When unstrained CaF2 (Fm-3m) is measured, the band gap is 12.6 eV. At the PBE+D3(BJ) level, CaF2 in Fm-3m (-3% biaxial strain in the (001) plane, other dimensions held) shows a theoretical band gap of 7.51 eV.
According to r²SCAN+SOC, TiTaNbC$_{3}$ in I4mm, #107 has a theoretical band gap of 0.00 eV.
At the PBEsol0 level, RbN$_{3}$ in P4/mmm, #123 shows a theoretical band gap of 5.67 eV.
According to revPBE, NiCuSn in I4mm, #107 (lattice fixed to that of NiCuAl) has a theoretical band gap of 0.00 eV.
In the lab, HfSiO4 (amorphous) shows a band gap of 6.0 eV. At the GGA-PBE level, HfSiO$_{4}$ in I4$_{1}$/amd, #141 shows a theoretical band gap of 5.25 eV.
At the PBE0@PBE level, B$_{2}$NP in P-4m2, #115 (biaxially strained by -1% in the (001) plane) shows a theoretical band gap of 2.71 eV.
According to LDA+SOC, NbW$_{2}$ in I4/mmm, #139 has a theoretical band gap of 0.00 eV.
Measurements on AlH3 (R-3c) at ambient pressure find an optical gap of 3.72 eV (powder, UV-vis diffuse reflectance absorption edge). At the LDA (VWN) level, alpha-AlH$_{3}$ (under an applied pressure of 15 GPa) shows a theoretical band gap of 2.44 eV.
In the lab, unstrained SrTe (Fm-3m) shows a smallest direct gap of 3.6 eV (optical spectroscopy). At the GW (G0W0@PBE) level, rock-salt SrTe in Fm-3m, #225 (uniaxial strain ∥ [001]: -3%) shows a theoretical band gap of 2.57 eV.
As measured, unstrained In (I4/mmm) has a band gap of 0 eV (a metal, no gap). At the r²SCAN level, body-centered tetragonal In (under biaxial strain of +1.5% in the (110) plane, other dimensions fixed) shows a theoretical band gap of 0.00 eV.
In the lab, Ti2InN (P63/mmc) shows a band gap of 0 eV (Cr2AlC type, a metal, no gap). According to r²SCAN, Ti2InN in P63/mmc has a theoretical band gap of 0.00 eV.
Measurements on BaTiO3 (P4mm) find a band gap of 3.2 eV (undoped). According to GGA-PBEsol, rhombohedral BaTiO3 in R3m (-3% uniaxial strain along [0001]) has a theoretical band gap of 2.01 eV.
In the lab, unstrained CdS (cubic, F-43m) shows a band gap of 2.5 eV (298 K). According to GW (G0W0@PBE), zinc-blende CdS in F-43m (-1.2% biaxial strain in the (001) plane) has a theoretical band gap of 1.91 eV.
At the HSE06@PBE level, BaMg$_{2}$Sb$_{2}$ in P-3m1, #164 shows a theoretical band gap of 1.36 eV.
At the SCAN level, ZrC$_{2}$ in P6/mmm, #191 (lattice fixed to that of ZrB$_{2}$) shows a theoretical band gap of 0.00 eV.
Experimentally, CaTa2O6 (phase not stated) has a band gap of 4.0 eV. According to HSE06@PBE, CaTa$_{2}$O$_{6}$ in P-31m, #162 has a theoretical band gap of 6.05 eV.
As measured, LaZn (B2, Pm-3m) at ambient pressure has a band gap of 0 eV (a metal, no gap). According to GGA-PBEsol, LaZn in Pm-3m, #221 (under an applied pressure of 6 GPa) has a theoretical band gap of 0.00 eV.
According to GGA-PBE, ZrSiC$_{2}$ in P3m1, #156 has a theoretical band gap of 0.89 eV.
At the LAK level, LiScS$_{2}$ in R-3m, #166 (under uniaxial strain of +2.25% in the [1-100] direction, other dimensions fixed) shows a theoretical band gap of 2.14 eV.
In experiments on GeO2 (rutile, P42/mnm) at ambient pressure, the band gap is 4.68 eV. At the HSE06@PBE level, tetragonal GeO$_{2}$ (under an applied pressure of 4 GPa) shows a theoretical band gap of 3.64 eV.
In experiments on PtAl (cubic chiral B20 (FeSi type), P213), the band gap is 0 eV (metallic, no gap). According to GGA-PBEsol, PtAl in R-3m, #166 has a theoretical band gap of 0.00 eV.
At the GGA-PBEsol level, scheelite-type SrMoO$_{4}$ in I4$_{1}$/a, #88 shows a theoretical band gap of 3.69 eV.
At the GGA-PBE level, calcite CaCO3 in R-3c shows a theoretical band gap of 5.11 eV.
According to MS2, WSi in Pm-3m (on the lattice of RuSi) has a theoretical band gap of 0.00 eV.
When unstrained CaSe (NaCl type, Fm-3m) is measured, the band gap is 3.85 eV (single crystal, 2 K, indirect, X conduction band to Gamma valence band). According to GW (G0W0@PBE), rock-salt CaSe in Fm-3m, #225 (biaxially strained by +1.2% in the (001) plane) has a theoretical band gap of 3.63 eV.
According to GW (G0W0@PBEsol), Li$_{2}$ZrN$_{2}$ in P-3m1, #164 has a theoretical band gap of 2.64 eV.
In the lab, Mg3As2 (cubic, Ia-3) shows a band gap of 2.6 eV. According to r²SCAN+D3(BJ), β-Mg$_{3}$As$_{2}$ in P-3m1, #164 has a theoretical band gap of 1.37 eV.
At the HSE06@PBE level, double perovskite Ba$_{2}$MgWO$_{6}$ (under an applied pressure of 2.5 GPa) shows a theoretical band gap of 4.72 eV.
Experiment gives GaP (F-43m) a band gap of 2.25 eV (p-type). According to GW (G0W0@LDA), zinc-blende GaP has a theoretical band gap of 2.23 eV.
According to PBE0, ScGaAlN$_{3}$ in P3m1, #156 (lattice fixed to that of ScInAlN$_{3}$) has a theoretical band gap of 3.31 eV.
Experimentally, Cs2AgSbBr6 (Fm-3m) has a band gap of 1.64 eV (double perovskite, indirect). At the HSE06@PBE level, cubic Cs$_{2}$AgSbBr$_{6}$ shows a theoretical band gap of 1.60 eV.
In experiments on Si0.5Ge0.5 (alloy, amorphous), the optical gap is 1.45 eV (film, hydrogenated a-Si,Ge:H, about 50 at.% Ge, glow discharge, Tauc plot). According to HSE, zinc-blende SiGe in F-43m (-1% biaxial strain in the (001) plane) has a theoretical band gap of 1.01 eV.